DFT results

* MoO₃ [C2/m, no. 12]: r2SCAN+rVV10 formation energy from the elements -2.02 eV/atom [lab value: MoO3 (Pnma): formation enthalpy -745.3 kJ/mol (298 K, Kubaschewski thermochemical tables)]
* RhVO₄ [Pnc2, no. 30]: r2SCAN+U formation energy from the elements -1.77 eV/atom